LaLuSi2O7 [C2] was studied in PBEsol, where its unit cell dimension a equals 7.024 Å, its cell parameter along the b axis equals 9.030 Å, its c lattice constant equals 4.725 Å and its lattice angle β of the conventional cell equals 100.8 deg.

HfPtS2Te2 [No. 6] was studied in rev-vdW-DF2, where its unit cell dimension a equals 6.189 Å, its cell parameter along the b axis equals 3.761 Å, its c lattice constant equals 6.190 Å, its mass density equals 7.985 g/cm³, its mean nearest-neighbour distance equals 2.552 Å and its lattice angle β of the conventional cell equals 90.63 deg.

Within PBE+D3(BJ), mercury substituting for indium (next to 1 In and 3 Se) in ordered InSe0.5S0.5 [No. 187] (x_Hg = 25%) is found to have a unit cell dimension a of 3.971 Å, a c lattice constant of 15.87 Å and a change in average atomic volume of -1.280 %.

Within r2SCAN, AlIn3P2AsSb [Pm] is found to have a unit cell dimension a of 7.341 Å, a cell parameter along the b axis of 4.237 Å, a c lattice constant of 7.404 Å and a lattice angle β of the conventional cell of 109.3 deg.

Sn [No. 194] was studied in PBEsol, where its unit cell dimension a equals 4.618 Å and its c lattice constant equals 15.11 Å.

Within PBEsol, Ta5Si3 [No. 69] is found to have a unit cell dimension a of 9.198 Å, a cell parameter along the b axis of 9.200 Å and a c lattice constant of 11.82 Å.

Within PBE, MnCuIn4 [I422] (remark: not the ground state) is found to have a unit cell dimension a of 6.617 Å, a c lattice constant of 5.644 Å, a mass density of 7.764 g/cm³, a mean nearest-neighbour distance of 2.814 Å and an average distance from Cu to its 10 nearest neighbors of 2.816 Å.

fluorite-type BaCl2 was studied in PBE, where its unit cell dimension a equals 7.387 Å, its mass density equals 3.431 g/cm³, its mean nearest-neighbour distance equals 3.199 Å and its shortest interatomic distance equals 3.199 Å. When BaCl2 (Fm-3m) is measured, a = 7.34 Å (fluorite). When BaCl2 (Pnma) is measured, the density is 3.7 g/cm³.

Within PBEsol, ordered In0.2Ga0.8As0.5Sb0.5 [No. 1] is found to have a unit cell dimension a of 4.232 Å, a cell parameter along the b axis of 7.320 Å and a c lattice constant of 17.42 Å.

L10 MnPd was studied in PBE, where its unit cell dimension a equals 2.846 Å and its c lattice constant equals 3.658 Å. When MnPd (P4/mmm) is measured, a = 2.877, c = 3.585 Å (diffraction).

Within PBEsol, gallium substituting for zinc in defect chalcopyrite ZnIn2Se4 (+0.75% (001) epitaxial strain, dopant fraction 1/5) is found to have a unit cell dimension a of 5.718 Å, a c lattice constant of 11.50 Å, a mean dopant-site bond length (CN = 4) of 2.458 Å and a change in average atomic volume of 0.809 %.

Ta4N5 [No. 87] was studied in r2SCAN, where its unit cell dimension a equals 6.861 Å and its c lattice constant equals 4.269 Å. Experimentally, Ta4N5 (I4/m) has a = 6.835, c = 4.272 Å.

Within PBEsol, niobium substituting for vanadium in Pt2Mo-type VNi2 [No. 71] (doped with 20% niobium and biaxially strained by -0.5% in the (100) plane) is found to have a unit cell dimension a of 2.564 Å, a cell parameter along the b axis of 3.503 Å, a c lattice constant of 7.466 Å, a mean dopant-site bond length (CN = 12) of 2.552 Å and a change in average atomic volume of 2.294 %.

Ge substituting for N (next to 1 Al) in InAl2N2P [P3m1] (1 in 8) was studied in r2SCAN, where its unit cell dimension a equals 3.516 Å, its c lattice constant equals 8.984 Å, its avg. dopant–NN distance equals 2.319 Å and its change in average atomic volume equals 5.248 %.

Within r2SCAN, chlorine substituting for sulfur in ordered Cd0.5Zn0.5S0.5Se0.5 [No. 156] (sublattice concentration 1/9) is found to have a unit cell dimension a of 4.093 Å, a c lattice constant of 6.778 Å, a mean dopant-site bond length (CN = 4) of 2.768 Å and a change in average atomic volume of 2.546 %.

alpha-W was studied in PBEsol, where its unit cell dimension a equals 3.154 Å, its mass density equals 19.45 g/cm³, its mean nearest-neighbour distance equals 2.732 Å and its average distance from W to its 8 nearest neighbors equals 2.732 Å. Measurements on it find a = 3.16 Å (powder, Debye-Scherrer X-ray diffraction) and a density of 19.3 g/cm³ (bulk).